Calculated properties

DFT-PBEsol gives PbZrO3 [R-3] (+1.5% uniaxial strain along [0001]) (remark: doubtful: it relaxed to a cell whose proportions differ from the given one's by over 8%) a volume per atom of 16.3 Å^3/atom. As measured, unstrained PbZrO3 (Pbam) has a volume of 14.27 Å³/atom (100 K, diffraction).
MACE-MPA-0 (machine-learned potential) gives Ga2GeN [P63/mmc] a Hill-averaged shear modulus G<sub>H</sub> of 12.26 GPa, a Hill-averaged Young's modulus of 34.65 GPa, a second-order elastic constant C<sub>11</sub> of 104.8 GPa, a second-order elastic constant C<sub>12</sub> of 64.54 GPa, a second-order elastic constant C<sub>13</sub> of 50.41 GPa and a second-order elastic constant C<sub>33</sub> of 73.68 GPa.
BEEF-vdW gives Ga4B2As5Sb [P3m1] a second-order elastic constant C<sub>44</sub> of 35.18 GPa, a Poisson's ratio ν<sub>H</sub> in the Hill approximation of 0.238, a hardness (Vickers, empirical estimate) of 6.217 GPa, a longitudinal wave speed c<sub>L</sub> in a polycrystal of 4.853 km s⁻¹, a transverse elastic wave velocity in the polycrystal of 2.845 km s⁻¹ and an elastic Debye temperature θ<sub>D</sub> of 336.8 K.
SevenNet-l3i5 (machine-learned potential) gives La2PtP2 [P63/mmc] a Hill-averaged shear modulus G<sub>H</sub> of 27.20 GPa, a Hill-averaged Young's modulus of 74.21 GPa, a second-order elastic constant C<sub>11</sub> of 135.5 GPa, a second-order elastic constant C<sub>12</sub> of 95.17 GPa, a second-order elastic constant C<sub>13</sub> of 66.43 GPa and a second-order elastic constant C<sub>33</sub> of 108.4 GPa.
PBEsol+DMFT predicts that Rb<sub>2</sub>NiH<sub>4</sub> [I4/mmm] has a largest lasting magnetic moment of any d shell in the paramagnetic regime of 0.000 μB and a largest instantaneous d-electron local moment of 0.864 μB.
MACE-MPA-0 (machine-learned potential) gives GdPdGa [P-62m] a volume per atom of 20.5 Å^3/atom.
hybrid DFT (HSE06) gives Ag<sub>3</sub>SO<sub>4</sub>F [P-43m] a calculated direct gap E<sub>g</sub>,dir of 3.779 eV and an orientationally averaged effective hole mass (harmonic average) of 1.263 mₑ.
hybrid DFT (HSE06) gives TiCoCuZn [F-43m] a magnetization M of 0.44 μB/atom.
DFT (LDA) gives TiAu<sub>3</sub> [Pmmn] a reflectivity at 589 nm of 45.73 %, a RI at 589 nm of 3.373, a 589 nm extinction coefficient of 2.396, a RI at 193 nm of 1.150 and a 193 nm extinction coefficient of 1.914.
MACE-MPA-0 (machine-learned potential) gives Co<sub>4</sub>PtCu<sub>4</sub> [I4/mmm] a ΔH<sub>f</sub> of 0.07 eV atom⁻¹.
DFT (r2SCAN) gives LaAlP<sub>2</sub>O<sub>6</sub> [R-3m] (under 10 GPa) a calculated direct gap E<sub>g</sub>,dir of 3.552 eV.
hybrid DFT (HSE06) predicts that AgAl3 [P63/mmc] (on the lattice of RuAl3) has a DOS near E<sub>F</sub> (about ±0.2 eV) of 0.366 states/eV per atom.
DFT-PBEsol predicts that Co4CuIn [F-43m] has a magnetization M of 1.04 μB/atom.
r²SCAN+D3(BJ) predicts that C2H6Zn [P21/c] (at 2 GPa) has a calculated energy gap of 4.63 eV.
DFT (LDA) predicts that VNbO5 [P4/nmm] has a calculated direct gap E<sub>g</sub>,dir of 1.297 eV.
DFT (r2SCAN) predicts that Hf5C4N [R-3m] has a volume per atom of 12.3 Å^3/atom.
DFT (r2SCAN) gives Hg<sub>4</sub>ZnSeTe<sub>4</sub> [R3m] (+0.5% [0001] uniaxial strain) a volume per atom of 33.0 Å^3/atom.
hybrid DFT (HSE06) gives Zn<sub>2</sub>HfSiO<sub>6</sub> [R3] a ΔH<sub>f</sub> of -2.44 eV atom⁻¹.
DFT (r2SCAN) predicts that Nb3Co2Cu2 [I4/mmm] (at 3 GPa) has a spin polarization P close to the Fermi level of 30.07 %.
PBEsol+DMFT predicts that VRh [P4/mmm] has a largest lasting magnetic moment of any d shell in the paramagnetic regime of 0.381 μB, a largest instantaneous d-electron local moment of 1.921 μB and an effective mass enhancement of 1.366.
r²SCAN+D3(BJ) predicts that SeO [Ama2] has an orientationally averaged effective hole mass (harmonic average) of 0.630 mₑ.
DFT (LDA) predicts that PNO2F6 [C2/m] has a ΔH<sub>f</sub> of -2.08 eV atom⁻¹.
mBJ predicts that pyrite-type SiN<sub>2</sub> (-1.2% biaxial strain parallel to (001)) has a calculated energy gap of 6.49 eV.
DFT-PBEsol gives Ta4AuC2As [P-6m2] (+0.8% biaxial strain in the (0001) plane) a volume per atom of 14.4 Å^3/atom.
hybrid DFT (HSE06) predicts that zinc telluride (ZnTe) [P6<sub>4</sub>22] (-2.4% biaxial strain parallel to (11-20)) has a calculated direct gap E<sub>g</sub>,dir of 1.233 eV, an orientationally averaged effective hole mass (harmonic average) of 0.209 mₑ, a strain-induced change in total energy of 10.26 meV atom⁻¹ and a mean in-plane stress (negative in compression) of -2.556 GPa. When unstrained ZnTe (zinc blende, F-43m) is measured, the band gap is 2.25 eV. When unstrained ZnTe (zincblende, F-43m) is measured, the hole mass is 0.6 m_e.
hybrid DFT (HSE06) gives MgZn<sub>2</sub>Hg<sub>2</sub>Te<sub>5</sub> [Imm2] a calculated energy gap of 1.24 eV.
rVV10 gives ZrSi3S8 [P-3m1] a volume per atom of 19.9 Å^3/atom.
PET-OMat-S (machine-learned potential) gives ordered Zr<sub>0.5</sub>Ti<sub>0.5</sub>N [P3m1] a ΔH<sub>f</sub> of -1.75 eV atom⁻¹.
mTASK predicts that GeTeF<sub>6</sub> [R-3] (under 15 GPa) (remark: doubtful) has an effective mass of electrons of 0.91 mₑ.
DFT (r2SCAN) predicts that Y<sub>3</sub>Pd<sub>2</sub>In<sub>3</sub> [P-62m] (-2.4% biaxial strain parallel to (0001)) has a calculated energy gap of 0.00 eV.
hybrid DFT (HSE06) predicts that AgCuCl<sub>6</sub> [R-3] (under 4.5 GPa) (remark: doubtful) has a calculated direct gap E<sub>g</sub>,dir of 0.506 eV.
r²SCAN+D3(BJ) gives ZrTaSnS<sub>6</sub> [Cm] (-0.5% biaxial strain parallel to (001)) a volume per atom of 21.8 Å^3/atom.